formula & symmetry & functional & atomic volume [Å^3/atom] & experiment \\
\hline
TiTaC2 & R-3m & PBEsol & 10.5 & - \\
zinc sulfate & F$\bar{4}$3m, cubic & r2SCAN & 19.7 & ZnSO4 (Pnma): volume = 11.48 Å³/atom (diffraction) \\